NbPtGe (space group #186), same cell size and shape as ZrPtGe; DFT-HSE06; calculated electronic band gap: 0.0 eV [observed: unstrained NbPtGe (Pnma): band gap 0 eV (metallic, no gap)]
AuSiP₂ (space group #115); HISS; calculated electronic band gap: 0.0 eV